Simulation summary

formula; symmetry; system; method; remark; result; observed
SbCl3; -; two-dimensional (2D) nanosheet; DFT (LDA); -; E_vac − E_CBM 4.57 eV; -
YScBN3; Imm2; -; DFT (PBEsol); -; "D_calc 4.456 g/cm3; ⟨dNN⟩ 1.919 Å; a 3.120 Å; b 3.758 Å; lattice constant c 11.87 Å; mean B-site bond distance (CN = 6) 2.107 Å"; -
PtHfS2Te2; -; two-dimensional (2D) nanosheet, +2% in-plane uniaxial strain perpendicular to the shortest lattice vector; DFT (r2SCAN); doubtful; E_vac − E_CBM 4.54 eV; -
BaCaRu2O6; P4/mmm; on the lattice of BaSrRu2O6; DFT (PBE); -; spin polarisation near the Fermi level -7.36 %; -
Hf3Na2Cl8; R3m; -; DFT (r2SCAN); -; mean atomic volume 22.9 Å3/atom; -
HfZrS4; R-3m; at 6 GPa; DFT (PBEsol); -; mean atomic volume 17.2 Å3/atom; -
α′-CoFe; -; -; DFT (PBE); -; mean atomic volume 11.5 Å3/atom; volume 11.66 Å³/atom (diffraction)
VTi2HfS8; Pmmm; (100) biaxial strain, ε = -1%; DFT (PBE); -; "largest single-site spin moment (m_max) 1.015 μ_B; strain energy 1.562 meV atom⁻¹; average in-plane normal stress (+ tensile, − compressive) -1.300 GPa"; -
Si9Ge3N16; P1; -1% biaxial strain in the (100) plane; DFT (r2SCAN); without LO-TO splitting; maximum zone-center phonon frequency (no LO-TO splitting) 1050 cm-1; -
ordered Mg0.625Zn0.375O; R3m; (0001) biaxial strain, ε = -0.5%; DFT (PBE); -; "strain energy 0.655 meV atom⁻¹; average in-plane normal stress (+ tensile, − compressive) -1.816 GPa"; -
Ag2Na3F5; Immm; -1% axial strain in the [001] direction; DFT (PBE); -; mean atomic volume 14.3 Å3/atom; -
GaBP2; R3m; (0001) biaxial strain, ε = +2%; DFT (PBE); -; computed lowest direct bandgap 0.988 eV; -
SnHf5N6; C2/m; (010) biaxial strain, ε = -2.4%; DFT (PBEsol); -; mean atomic volume 11.7 Å3/atom; -
Al2Tl2SSe3; P3m1; -; PBE+D3(BJ); -; "a 3.868 Å; lattice constant c 16.15 Å; D_calc 5.806 g/cm3; ⟨dNN⟩ 2.555 Å"; -
HfSiO4; C2; P = 4 GPa; PET-OMat-S (machine-learned potential); -; mean atomic volume 14.2 Å3/atom; HfSiO4 (I41/amd) at ambient pressure: volume 10.73 Å³/atom (diffraction)
ordered CdSe0.375Te0.625; Pm; -2.4% axial strain in the [010] direction; DFT (r2SCAN); -; mean atomic volume 32.5 Å3/atom; -
BaSrMn2O5; Pmc21; no spin; DFT (PBE); -; "a 3.853 Å; b 5.574 Å; lattice constant c 10.93 Å; D_calc 5.868 g/cm3; ⟨dNN⟩ 2.067 Å"; -
NiMgH2; P4/mmm; (001) biaxial strain, ε = +2%; r²SCAN+rVV10; -; "electronic density of states near the Fermi level (within about 0.2 eV) 0.171 states/eV per atom; avg. Fermi velocity vF 7.984 10⁵ m/s"; -
Sn8AuPd; C222; (001) biaxial strain, ε = +1.5%; DFT (PBE); -; "electronic density of states near the Fermi level (within about 0.2 eV) 0.449 states/eV per atom; strain energy 2.644 meV atom⁻¹; average in-plane normal stress (+ tensile, − compressive) 1.216 GPa"; -
TiPbO2Te; P4mm; -; GW (G0W0@LDA); -; computed lowest direct bandgap 1.426 eV; -
Fe3MnB2; Fmm2; -; PET-OMat-S (machine-learned potential); -; mean atomic volume 9.0 Å3/atom; -
ZnCdGeO4; Imma; (010) biaxial strain, ε = +1.5%; mBJ; -; electron effective mass m* 0.33 m_0; -
Hf2WTiO8; Pm; -0.8% biaxial strain in the (001) plane; revPBE; -; "electronic density of states near the Fermi level (within about 0.4 eV) 0.330 states/eV per atom; spin polarisation near the Fermi level 33.61 %; largest single-site spin moment (m_max) 0.403 μ_B"; -
Y2Sc2AlN5; R3m; -; SevenNet-l3i5 (machine-learned potential); -; "elastic stiffness constant C44 107.0 GPa; νH 0.273; longitudinal wave speed cL in a polycrystal 7.919 km s⁻¹; polycrystalline shear wave velocity 4.422 km s⁻¹; θD from elastic constants 635.9 K"; -